Calculated properties

Task: estimate the HSE06@PBE result for zinc-blende CdS (biaxially strained by -2.4% in the (001) plane).
Answer: computed minimum vertical band gap 1.986 eV
When unstrained CdS (sphalerite, F-43m) is measured, the band gap is 2.4 eV.

Task: estimate the DFT (r2SCAN) result for zinc-blende Si₀.₅Ge₀.₅ (biaxially strained by -0.8% in the (001) plane).
Answer: computed minimum vertical band gap 2.207 eV

Task: estimate the r2SCANh result for TlBiSe2 [I4/mcm].
Answer: computed minimum vertical band gap 1.247 eV

Task: estimate the HSE06@PBE result for cubic CdF₂ (biaxially strained by +0.8% in the (001) plane).
Answer: computed minimum vertical band gap 5.583 eV
Measurements on unstrained CdF2 (Fm-3m) find a smallest direct gap of 8.7 eV.

Q: What does PBE0 give for wurtzite GaN [P6₃mc]?
A: The computed minimum vertical band gap is 3.928 eV.
In the lab, it shows a band gap of 3.36 eV (300 K, direct).

Q: What does HSE06@PBE give for Ga₂AlAs₃ [I-4m2]?
A: The computed minimum vertical band gap is 1.625 eV.

Task: estimate the HSE06@PBE result for wurtzite AlN [P63mc] (+1.5% uniaxial strain along [11-20], other dimensions held).
Answer: computed minimum vertical band gap 5.339 eV
In experiments on unstrained AlN (P63mc), the band gap is 6.1 eV (direct).

Q: What does GW (G0W0 from LDA) give for cubic InP [F-43m] (under 3 GPa pressure)?
A: The computed minimum vertical band gap is 1.491 eV.
Measurements on InP (F-43m) at ambient pressure find a band gap of 1.42 eV (Varshni fit to 0 K).